In experiments on unstrained Mo (Im-3m), the band gap is 0 eV (a metal, no gap). Calculations on Mo ([001], [110] shear strain component = +3%) with WC yield a calculated band gap of 0.00 eV.
In the lab, NiScSb (F-43m) at ambient pressure shows a band gap of 0.38 eV (Arrhenius fit of resistivity). With GW (G0W0 from PBE), we obtain for half-Heusler NiScSb (F4̄3m, cubic) (external pressure of 5 GPa) a calculated band gap of 0.68 eV.
With optB88-vdW, we obtain for AlVN₂ (P4̄m2, tetragonal) a calculated band gap of 0.00 eV.
Measurements on unstrained CaS (Fm-3m) find a band gap of 4.41 eV. Calculations on rock-salt CaS (Fm-3m) (+0.75% biaxial strain in the (001) plane) with PBE0 yield a calculated band gap of 4.29 eV.
With PBE0@PBE, we obtain for PdRbCsC₂ (P3m1, trigonal) a calculated band gap of 3.35 eV.
With DFT (LDA), we obtain for AuScO₂ (P6₃/mmc, hexagonal) a calculated band gap of 1.84 eV.
With DFT (LDA), we obtain for CaCN2 (R-3m) a calculated band gap of 3.44 eV.
As measured, unstrained CdS (sphalerite, F-43m) has a band gap of 2.42 eV (298 K). Calculations on zinc-blende CdS (F4̄3m, cubic) ((001) plane strained biaxially by -3.6%, remaining dimensions unchanged) with HSE06@PBE yield a calculated band gap of 2.16 eV.
Experimentally, TiBaO3 (tetragonal, P4mm) has a band gap of 3.3 eV. Calculations on rhombohedral TiBaO₃ with GW (G0W0 from LDA) yield a calculated band gap of 3.93 eV.
With DFT-PBE, we obtain for BAlN2 (R-3m) a calculated band gap of 2.67 eV.
As measured, unstrained Al2Cu (Al2Cu type, I4/mcm) has a band gap of 0 eV (a metal, no gap). Calculations on Al₂Cu (Fm3̄m, cubic) (using the AuAl₂ cell parameters) with DFT-r2SCAN yield a calculated band gap of 0.00 eV.
Measurements on unstrained PdK2Br4 (P4/mmm) find an optical gap of 1.82 eV (single crystal, 8 K, optical absorption). Calculations on PdK₂Br₄ (P4/mmm, tetragonal) (using the K₂PdCl₄ cell parameters) with DFT-PBEsol yield a calculated band gap of 0.93 eV.